Simulation summary

- Ge2CO6 (C2, No. 5), -1.6% equibiaxial strain in (001): GGA-PBEsol volume 10.9 Å³ per atom
- PTeAsSe2, two-dimensional crystal, +1.5% in-plane uniaxial strain perpendicular to the shortest lattice vector: PW91 (remark: doubtful: the gap is so narrow that the bands may be crossed or inverted) computed smallest direct gap 0.293 eV
- ordered Ga0.2Al0.8As (R3m, No. 160), uniaxially strained by -1.2% along [0001]: GGA-PBEsol mean transverse strain 0.256 %
- PI3 (R-3), at 8 GPa: rev-vdW-DF2 hole mass (harmonic mean over directions) 0.397 m_e
- AuAgSb3 (C2): MACE-MPA-0 (machine-learned potential) volume 25.6 Å³ per atom
- ZrNbO4 (P-4m2, No. 115): revTPSS (remark: doubtful: the average over energy may be far from the value at the Fermi level itself, and can even change the other way) density of states within about 0.2 eV of the Fermi level 0.633 states/eV per atom
- InAl2GaO6 (R3), +1% biaxial strain in the (0001) plane: GGA-PBE computed smallest direct gap 2.799 eV
- BiSb3Se4Te2 (R3m, No. 160): rSCAN (remark: doubtful: it includes the strain energy of another functional's geometry) energy of formation -0.25 eV per atom
- LaPtNiSi2 (I4mm, No. 107): GGA-PBE density of states within about 0.2 eV of the Fermi level 0.437 states/eV per atom
- VNbO5 (Pm), -0.8% biaxial strain in the (001) plane: GGA-PBEsol lattice constant a 3.745 Å, lattice constant b 3.584 Å, lattice constant c 6.425 Å, density 4.393 g/cm³, mean distance to the nearest neighbour 1.803 Å, shortest distance from Nb to its first shell of neighbours 1.874 Å
- Bi2FeAlO6 (Pmm2, No. 25), +1% equibiaxial strain in (001): rev-vdW-DF2 (remark: not the ground state) volume 12.9 Å³ per atom
- ordered Sn0.125Ge0.125Si0.75 (Pm, No. 6), uniaxially strained by -0.75% along [010]: GFN1-xTB (tight binding) energy relative to the unstrained cell 0.415 meV/atom, uniaxial stress, positive in tension -0.774 GPa
- Ti3W2Al11 (P4mm, No. 99): GGA-PBEsol lattice constant a 3.842 Å, lattice constant c 16.47 Å, density 5.520 g/cm³, mean distance to the nearest neighbour 2.717 Å, shortest distance from Al to its first shell of neighbours 2.717 Å, longest distance from Al to its first shell of neighbours 2.871 Å
- hexagonal BN, +1.5% biaxial strain parallel to (0001), zero out-of-plane strain: DFT-LDA computed band gap 3.23 eV [experiment: unstrained BN (hexagonal, P63/mmc): band gap = 6.4 eV (approximate)]
- Ca3SrNb2O9 (P-3m1, No. 164): BLYP (remark: doubtful: it includes the strain energy of another functional's geometry) energy of formation -3.03 eV per atom
- In4GaBSb6 (Cm, No. 8): GGA-PBEsol volume 30.4 Å³ per atom
- NbCrCSi (Pmm2, No. 25): GGA-PBEsol volume 12.0 Å³ per atom
- NaFeAs (P4/nmm, No. 129), +1.2% equibiaxial strain in (001): optB88-vdW density of states within about 0.2 eV of the Fermi level 0.525 states/eV per atom, energy relative to the unstrained cell 2.303 meV/atom, mean in-plane stress, positive in tension 1.479 GPa
- MgTiO3 (Cm): DFT-LDA mean electron mass 3.03 electron masses
- Sn2AsBr (Amm2, No. 38), at 1 GPa: DFT-LDA volume 24.9 Å³ per atom
- ScMg3 (Pm-3m, No. 221), constrained to the ScIn3 lattice: GGA-PBE mean distance to the nearest neighbour 3.198 Å, mean distance from the Mg site to its 12 nearest neighbours 3.198 Å
- half-Heusler ScAuSn (F-43m, No. 216): CHGNet 0.3.0+D3(BJ) (machine-learned potential) volume 22.0 Å³ per atom [experiment: volume = 22.04 Å³/atom (diffraction)]
- Tl2NiSi2O6 (Fdd2, No. 43): PBE+U lattice constant a 7.853 Å, lattice constant b 23.91 Å, lattice constant c 7.532 Å
- PbS2O5 (P21/c, No. 14): mBJ hole mass (harmonic mean over directions) 1.786 m_e
- CuC2N2Se2, two-dimensional crystal: DFT-LDA computed band gap 0.00 eV
- SnSrTi2O6 (P4mm): MACE-MPA-0+D3(BJ) (machine-learned potential) (remark: doubtful: it relaxed to a cell whose proportions differ from the given one's by over 8%) lowest optical phonon at the zone centre (negative if imaginary) -93.96 cm⁻¹
- PbSnO2 (Pma2), +2% biaxial strain in the (001) plane, other dimensions held: rev-vdW-DF2 mean distance to the nearest neighbour 2.165 Å, shortest distance from Sn to its first shell of neighbours 2.113 Å, longest distance from Sn to its first shell of neighbours 2.452 Å
- PbHF (F-43m, No. 216): GGA-PBEsol density 7.755 g/cm³, mean distance to the nearest neighbour 2.509 Å, lattice constant a 5.795 Å, mean distance from the Pb site to its 8 nearest neighbours 2.509 Å
- Al3P2As (Cc): GGA-PBEsol density 2.838 g/cm³, mean distance to the nearest neighbour 2.382 Å, lattice constant a 6.783 Å, lattice constant b 11.75 Å, lattice constant c 6.782 Å, β of the conventional cell 109.4 °
- RuWCN (P-6m2, No. 187), at 6 GPa: PET-OMat-S (machine-learned potential) volume 10.1 Å³ per atom
- LiAlSe2 (R-3m): optB88-vdW volume 19.2 Å³ per atom
- ScAg2 (P6/mmm), at 3 GPa: vdW-DF-cx (remark: without LO-TO splitting) top optical phonon 198 cm⁻¹